Compound & Symmetry & Case & Theory & Remark & Volume per atom [Å³/atom] & measured \\
\hline
V4C & Pm-3m, #221 & - & GGA-PBEsol & - & 12.2 & - \\
ZrSnO4 & Cmmm, #65 & ε_biax = -2% in the (010) plane & MACE-MPA-0 (machine-learned potential) & - & 12.6 & - \\
AgHg & Pm-3m, #221 & - & MS2 & - & 18.8 & - \\
MnP-type NiSi & - & ε_biax = +3% in the (001) plane & GFN1-xTB (tight binding) & doubtful: it relaxed to a cell whose proportions differ from the given one's by over 8% & 14.3 & unstrained NiSi (Pnma): volume = 12.15 Å³/atom (diffraction) \\
VTaSi4 & C2/m, #12 & - & GGA-PBEsol & - & 13.5 & - \\
SrPbSn2O6 & Amm2 & - & MACE-MPA-0 (machine-learned potential) & - & 13.9 & - \\
DyCeFe2Si2 & P4mm & -1% biaxial strain in the (001) plane & GGA-PBEsol & - & 16.9 & - \\
vacancy-ordered double perovskite Cs2SnI6 & - & ε_biax = -1.5% in the (001) plane & PET-MAD-S 1.6 (machine-learned potential) & - & 44.2 & unstrained Cs2SnI6 (Fm-3m): volume = 43.67 Å³/atom (293 K, diffraction) \\
cubic SrVO3 & Pm-3m, #221 & spin polarization neglected & GGA-PBEsol & - & 11.1 & SrVO3 (Pm-3m): volume = 11.35 Å³/atom (diffraction) \\
ThB6 & Pm-3m, #221 & ε_biax = +0.8% in the (001) plane & r²SCAN & - & 10.1 & unstrained ThB6 (Pm-3m): volume = 9.94 Å³/atom (diffraction) \\
CdHgBe3Se5 & Imm2 & - & PET-MAD-S 1.6 (machine-learned potential) & - & 21.5 & - \\
GdScFe4 & F-43m, #216 & - & GGA-PBEsol & - & 14.2 & - \\